First-principles data

Calculations on cubic ordered Rb0.75Na0.25Br (Pm-3m, cubic) with r2SCAN+D3(BJ) (remark: doubtful: it includes the strain energy of another functional's geometry) yield a formation energy per atom of -2.05 eV/atom.
With r²SCAN, we obtain for trigonal AgIn (P3m1, trigonal) a formation energy per atom of 0.05 eV/atom.
Calculations on SrCa3Te4 (Pm-3m) with GGA-PBEsol yield a formation energy per atom of -1.66 eV/atom.
With rev-vdW-DF2, we obtain for tetragonal TaRuRhAl (P4mm, tetragonal) a formation energy per atom of -0.65 eV/atom.
Calculations on tetragonal TlInSe2 (I4/mcm, tetragonal) with GGA-PBEsol yield a formation energy per atom of -0.49 eV/atom.
In the lab, SiO2 (amorphous, glass) shows a formation enthalpy of -903.49 kJ/mol. Calculations on beta-cristobalite SiO2 (I-42d, tetragonal) with revPBE yield a formation energy per atom of -2.49 eV/atom.
Calculations on trigonal Ga3P2As (P3m1, trigonal) with GGA-PBE yield a formation energy per atom of -0.38 eV/atom.
With GGA-PBEsol, we obtain for Cu2ScGaO4 (R-3m) (2 + 2 superlattice) a formation energy per atom of -1.88 eV/atom.
Calculations on rhombohedral Y2LuB6 (R-3m, rhombohedral) with PET-OMAD-S (machine-learned potential) yield a formation energy per atom of -0.62 eV/atom.
With BLYP, we obtain for trigonal LuCuS2 (P3m1, trigonal) a formation energy per atom of -1.49 eV/atom.
Calculations on tetragonal NiCoSi2 (P4/mmm, tetragonal) with GGA-PBE yield a formation energy per atom of -0.35 eV/atom.
With GGA-PBEsol, we obtain for tetragonal ordered AlP0.75As0.25 (P-4m2, tetragonal) a formation energy per atom of -0.53 eV/atom.
With TPSS, we obtain for tetragonal ordered Hf0.25Zr0.25Ti0.5N (P4/mmm, tetragonal) (remark: doubtful: it includes the strain energy of another functional's geometry) a formation energy per atom of -1.78 eV/atom.
With GGA-PBEsol, we obtain for cubic Ru2CuAl (Fm-3m, cubic) a formation energy per atom of -0.06 eV/atom.
Experiment gives CdSe (P63mc) a formation enthalpy of -143 kJ/mol (298 K, experimental value quoted from handbooks). Calculations on cubic CdSe (Fm-3m, cubic) with PBE+D3 yield a formation energy per atom of -0.53 eV/atom.
Experiment gives YZn (Pm-3m) a formation enthalpy of -89.79 kJ/mol (powder, 298 K, zinc vapour pressure by dew point). With revPBE, we obtain for CsCl-type YZn a formation energy per atom of -0.40 eV/atom.
Experimentally, CsICl2 (R-3m) has a formation enthalpy of -511 kJ/mol (powder, reaction calorimetry with aqueous silver nitrate). Calculations on rhombohedral CsICl2 (R-3m, rhombohedral) with GGA-PBEsol yield a formation energy per atom of -1.26 eV/atom.
Calculations on CdSnS2 (R3m) with r²SCAN (remark: doubtful: it includes the strain energy of another functional's geometry) yield a formation energy per atom of -0.45 eV/atom.
Calculations on cubic TaWNbRu (F-43m, cubic) with r²SCAN yield a formation energy per atom of -0.13 eV/atom.
Calculations on rhombohedral ordered Ta0.5Nb0.5C (R-3m, rhombohedral) with LAK (remark: doubtful: it includes the strain energy of another functional's geometry) yield a formation energy per atom of -0.64 eV/atom.
Calculations on tetragonal MoRu2Al (P4/mmm, tetragonal) with BLYP (remark: doubtful: it includes the strain energy of another functional's geometry) yield a formation energy per atom of -0.23 eV/atom.
With GGA-PBE, we obtain for tetragonal Ti2TaAl5 (P4/mmm, tetragonal) (remark: doubtful: it includes the strain energy of another functional's geometry) a formation energy per atom of -0.36 eV/atom.
With GGA-PBEsol, we obtain for tetragonal ordered VTa0.5Nb0.5C2 (P4/mmm, tetragonal) a formation energy per atom of -0.53 eV/atom.
With PET-OMAD-S (machine-learned potential), we obtain for AgMo3 (Pm-3m) a formation energy per atom of 0.42 eV/atom.